Calculated properties

tetragonal Hg1 Mg1 S4 Zn2 (I-42m) by r²SCANh -> net spin moment 0.0 μB/atom
tetragonal yttrium oxytelluride (I4/mmm), wavelength: 589 by HSE06 with independent particles, at long wavelengths -> n(0) (HSE06, IPA) 2.45, Δn(ω→0) (IPA on HSE06 bands) 0.254
tetragonal Hf1 Si2 Zr2 (201) (P4/mbm) by DFT-r2SCAN -> γ_surf 2.0 J/m^2
monoclinic Bi6 O16 P2 Ti1 (C2), wavelength: 589 by DFT-HSE06 -> HSE06 refractive index at 589 nm 2.16, birefringence Δn (λ = 589 nm, HSE06 bands) 0.063
orthorhombic Ca2 Ga2 S5 (111) (Pbca) by DFT-r2SCAN -> γ_surf 0.6 J/m^2
trigonal K2 O7 Pb2 Ti2 (P-3) by G0W0 with spin-orbit coupling -> calculated bandgap 4.8 eV
triclinic Bi2 Na4 O5 (P-1) by HSE06, with r²SCAN's spin-orbit correction -> calculated bandgap of the photodiode absorber 3.00 eV
monoclinic Cu1 K1 Te3 Zr1 (P21/m) by DFT-r2SCAN -> net spin moment 0.0 μB/atom
orthorhombic Cs1 F3 Mo1 O2 (011) (Imma) by DFT-r2SCAN -> IP 6.9 eV
orthorhombic Fe1 Gd3 O6 (Cmc21) by Boltzmann equation in r²SCAN+U -> off-diagonal share of the phonon thermal conductivity at 600 K in an r2SCAN+U BTE calculation 21.14 %, r2SCAN+U BTE mode-averaged phonon linewidth normalized by frequency at 600 K 4.54 %
monoclinic C1 N5 Zr6 (C2/m) by DFT-r2SCAN -> G-modulus 164 GPa, elastic modulus 405 GPa
La2Sn2O7 (Fd-3m) by DFT-r2SCAN -> BTE-calculated LTC along the a axis at 300 K using r2SCAN 7.32 W/(m K), κ_ph(300 K) parallel to b from the Peierls–Boltzmann equation at the r²SCAN level 7.32 W/(m K), c-axis lattice thermal conductivity at 300 K from the Boltzmann transport equation with r2SCAN 7.32 W/(m K), phonon MFP at 50% of cumulative κ_L at 300 K from the Boltzmann transport equation with r2SCAN 126.3 nm, lattice contribution to the thermal conductivity at 300 K (directional average, single isotope per element, r2SCAN + BTE) 7.34 W/(m K), r2SCAN BTE 4ph share of heat-carrying phonon scattering at T = 300 K 6.0 %
cubic ordered GaSb0.25P0.75 (331) (P-43m) by DFT-r2SCAN -> γ_surf 0.9 J/m^2
trigonal Co2 In3 (P-3m1), no spin by DFT-r2SCAN -> average volume per atom 17 A^3/atom
InAs2Se6 (C2/c) by r²SCAN+rVV10 -> G-modulus 8 GPa, elastic modulus 21 GPa
pucherite (bismuth vanadate) by DD-r²SCANH with spin-orbit coupling -> difference between the lowest direct and fundamental band gaps (E_dir − E_g) in DD-r2SCANH 0.00 eV
tetragonal Ga1 In1 Se4 Zn1 (103) (I-4) by DFT-r2SCAN -> γ_surf 0.5 J/m^2
monoclinic tin(II) tetrachloroaluminate (C2/c) by r²SCAN+rVV10 -> net spin moment 0.0 μB/atom
monoclinic ordered Sc0.25Ga0.75N (Cm) by DFT-r2SCAN -> κ_L along the highest-κ direction at 300 K (r2SCAN, BTE) 81.44 W/(m K)
monoclinic Ga1 Te2 Y1 (P21/m) by r²SCAN+rVV10 -> net spin moment 0.0 μB/atom
orthorhombic Au2 Ba1 Se4 Si1 (010) (I222) by r²SCAN+rVV10 -> γ_surf 0.3 J/m^2
cubic Dy1 Zn1 (Pm-3m) by DFT-r2SCAN (remark: 4f moments left out) -> net spin moment 0.1 μB/atom
MgAl2SiN4 (I-42m), temperature: 300 by Boltzmann equation in PBEsol -> PBEsol-BTE ⟨κ_lat⟩ at 300 K 109.45 W/(m K), smallest principal value of the PBEsol BTE lattice thermal conductivity tensor at 300 K 105.15 W/(m K), ratio of highest to lowest directional lattice thermal conductivity at 300 K from the Boltzmann transport equation with PBEsol 1.06, mean relative phonon linewidth at 300 K (BTE, PBEsol) 0.25 %, interband tunnelling share of κ_lat at 300 K (Boltzmann equation, PBEsol functional) 0.20 %
4H-barium manganite by r²SCAN+U -> density 6.26 g/cm³, energy relative to the most stable decomposition products 10 meV atom⁻¹ [observed: BaMnO3 (β, hexagonal, P63/mmc): density = 6.11 g/cm³ (X-ray density)]
orthorhombic Ca1 Ni1 Sn3 (110) (Cmmm), no spin by DFT-r2SCAN -> γ_surf 0.8 J/m^2
cubic Hg1 In2 O4 (Fd-3m) by DFT-r2SCAN -> G-modulus 41 GPa, elastic modulus 112 GPa
La3As2O (Pnma) by r²SCAN+rVV10 -> K_0 69 GPa
chalcopyrite copper gallium telluride (I-42d) by r²SCAN+rVV10, harmonic -> lowest r2SCAN phonon frequency at zone-boundary points q = G/2 (negative if imaginary) 43 1/cm, highest Γ-point phonon frequency without LO-TO splitting (r2SCAN) 210 1/cm, r2SCAN frequency of the lowest optical mode at Γ (negative values denote imaginary frequencies) 58 1/cm, mean vibrational frequency from the r²SCAN functional 134 1/cm, r2SCAN ZPE 24.9 meV atom⁻¹, r2SCAN first phonon gap ω_top/ω_bottom (no gap = 1) 1.08
CaMg2Ga2N4 (P42/m), temperature: 300 by DFT-HSE06 -> c-axis κ_l at T = 300 K obtained by solving the BTE at the HSE06 level 9.90 W/(m K)
tetragonal La2 Te1 (I4/mmm) by DFT-PBEsol -> average volume per atom 31 A^3/atom
orthorhombic As1 Mg1 P1 Sn1 (101) (I212121) by r²SCAN+rVV10 -> γ_surf 0.9 J/m^2
ε-FeSi (P213) by r²SCAN, quasi-harmonic to first order -> r2SCAN-calculated average linear thermal expansivity at T = 300 K 8.4 ppm/°C, mean linear CTE (300–1000 K, r2SCAN) 9.3 ppm/°C, average Grüneisen parameter at 300 K (r2SCAN) 1.45, (∂P/∂T)_V at 300 K (r2SCAN) 4.70 MPa/K [observed: linear thermal expansion coefficient = 15.7 10⁻⁶/K (polycrystal, 273 K, dilatometry)]